compound	symmetry	system	experiment	method	remark	result
Ag$_{2}$InGaSe$_{2}$Te$_{2}$	C2	(100) surface, 9.3 Å slab	-	r²SCAN	doubtful: the cells may differ in a second way, such as a distortion that only some of them made, so their differences needn't come from the stated change	γ$_{surf}$ 0.44 J/m²
MgLaPd$_{2}$Ga	I$\bar{4}$m2	Ga-site Ge (GeGa), 1-in-5 replacement	-	PBEsol	-	substitution energy E$_{sub}$ 0.04 eV
Sr$_{3}$MgAg$_{8}$	Cm	neutral Mg on the Sr site (MgSr) (next to 12 Ag, 3 Mg and 1 Sr), 36 atoms per supercell	-	HSEsol	-	N(E) within ~0.4 eV of E$_{F}$ 0.400 states/eV per atom
In$_{4}$PAsSb$_{2}$	P3m1	(11$\bar{2}$0) surface, 4.4 Å slab	-	HISS+SOC	doubtful: it includes the strain energy of another functional's geometry	γ$_{surf}$ 0.38 J/m²
γ-TiAl	-	-	-	SCAN	-	N(E) within ~0.4 eV of E$_{F}$ 0.798 states/eV per atom
La$_{6}$Ga$_{2}$NO	Fm$\bar{3}$m	neutral La self-interstitial (La$_\text{i}$), 30 atoms per supercell	-	LDA	-	N(E) within ~0.4 eV of E$_{F}$ 0.684 states/eV per atom
SrInClBr$_{2}$	P2$_{1}$/m	-	-	r²SCAN	doubtful	hole effective mass m$_{h}$* harmonically averaged over directions 4.844 m0
Mg4La2PtAg	Amm2	(110) surface, 9.7 Å film	-	HSE06	-	N(E) within ~0.2 eV of E$_{F}$ 0.591 states/eV per atom
WAl$_{5}$	C2/c	-	-	HSE06	-	N(E) within ~0.4 eV of E$_{F}$ 0.221 states/eV per atom
InB$_{4}$Sb$_{5}$	Cm	neutral Sb vacancy defect (VSb) (next to 3 B), 30 atoms per supercell	-	HISS	-	N(E) within ~0.4 eV of E$_{F}$ 0.120 states/eV per atom
Sr$_{3}$BiS$_{4}$	I4/mmm	-	-	WC	-	N(E) within ~0.4 eV of E$_{F}$ 0.160 states/eV per atom
orthorhombic antiperovskite Sr$_{3}$SiO	-	(100) surface, 14.1 Å slab	Sr3SiO (Pnma): optical gap = 0.84 eV (from a Tauc plot for a direct gap, at room temperature, by diffuse reflectance, on a pressed powder)	BEEF-vdW	doubtful: the gap is so narrow that the bands may be crossed or inverted	computed E$_{g}$ 0.05 eV